First-principles data

CuGe8Sn3Te12 in Cm, No. 8 | r²SCAN+rVV10 | formation energy -0.07 eV atom⁻¹
Ge64Y in P-43m, No. 215 | revTPSS | magnetic moment 0.00 μB/atom
CoInLa4 in C2/m, No. 12 | LDA | shear modulus 17 GPa | elastic modulus 45 GPa
zirconium carbosulfide MAX phase in P63/mmc, No. 194 | r2SCAN | calculated bandgap 0.00 eV [measured: band gap 0 eV (211 MAX phase, hexagonal, metallic, no gap)]
Fe3CoAl in R-3m, (0001) surface | r2SCAN | surface formation energy 2.57 J m⁻²
Cr2O12Ta3 in P2/c, No. 13 | r2SCAN | magnetic moment 0.18 μB/atom
O7Sc3Ta in C2221, No. 20 | HSE06 | calculated min. direct gap 5.22 eV
CuMn2Pd5 in I4/mmm, No. 139 | r2SCAN | cell volume per atom 14.4 Å³ per atom
Cu2Ga2SSe3(101) slab in C2, No. 5 | r2SCAN | surface formation energy 0.50 J m⁻²
Mn2Zr in P63/mmc, No. 194 | r2SCAN | largest atom-resolved magnetic moment 3.40 μB | Js 0.00 T | absolute spin polarisation at the Fermi level 0.00 % | FM stabilisation energy against the most favourable competing order -150 meV per magnetic atom
ordered ZnSe0.5S0.5 in P3m1, No. 156 | r²SCAN+rVV10 | ρ 4.81 g/cc | energy above the convex hull of competing phases 16 meV per atom | cohesive energy per atom 3.17 eV atom⁻¹
In2PbS4(100) slab in Pnma, No. 62 | r2SCAN | VBM depth below vacuum 6.39 eV
Nb5Ta4Ti2(131) slab in P-1, No. 2 | r2SCAN | surface formation energy 2.39 J m⁻²
AgN36W17Zn18(11-1) slab in P-6m2, No. 187 | r2SCAN (remark: perhaps lowered by a distortion) | surface formation energy 1.75 J m⁻²
TiPd4Zn3 in I4/mmm | r2SCAN | ρ 9.73 g/cc | energy above the convex hull of competing phases 6 meV per atom | cohesive energy per atom 3.78 eV atom⁻¹ | DOS at EF 0.27 per eV per atom
AlNaTe2 in I-42d, No. 122 | r2SCAN | cell volume per atom 33.9 Å³ per atom